DFT results

Crystal & Symmetry & Case & Functional & Remark & Calculated band-gap energy [eV] & experimental value \\
\hline
Y3Ni2Ag3 & P-62m & -1% biaxial strain in the (0001) plane & DFT-LDA & - & 0.00 & - \\
AuBaGeZn$_{2}$ & I4mm & - & hybrid DFT (HSE06) & - & 0.00 & - \\
Mg2Cd3Se3Te2 & R3m & - & hybrid DFT (HSE06) & - & 1.25 & - \\
GeRh$_{8}$ & I4/mmm & +1.5% equibiaxial strain in (110) & HISS & - & 0.00 & - \\
BaGe$_{7}$P$_{12}$ & R$\bar{3}$ & +2% (0001) biaxial strain, out-of-plane dimension fixed & hybrid DFT (HSE06) & - & 1.57 & unstrained BaGe7P12 (R-3): band gap = 1.6 eV (powder, diffuse reflectance) \\
Ni3PtAg5 & Imm2 & spins ferromagnetic & hybrid DFT (HSE06) & - & 0.00 & - \\
ordered Sr$_{0.5}$Ca$_{1.5}$RhAgN & Fmmm & - & HSE12s & - & 0.00 & - \\
Ba$_{6}$O$_{8}$Ti & Fm$\bar{3}$m & - & evGW@r2SCAN & - & 3.41 & - \\
BiCuO$_{8}$W$_{2}$ & P1 & at 10 gigapascals & DFT (PBEsol) & - & 0.27 & BiCuO8W2 (P1) at ambient pressure: band gap = 1.8 eV (powder, UV-visible absorption) \\
AgPt$_{4}$Y & F$\bar{4}$3m & - & DFT (PBEsol) & - & 0.00 & - \\
Fr$_{2}$Sb$_{3}$ & Fmmm & - & B3PW91 & doubtful & 0.96 & - \\
Pb$_{4}$SeTe$_{4}$Zn & Imm2 & with the lattice vectors of ZnHg$_{4}$SeTe$_{4}$ & MS1 & - & 0.00 & - \\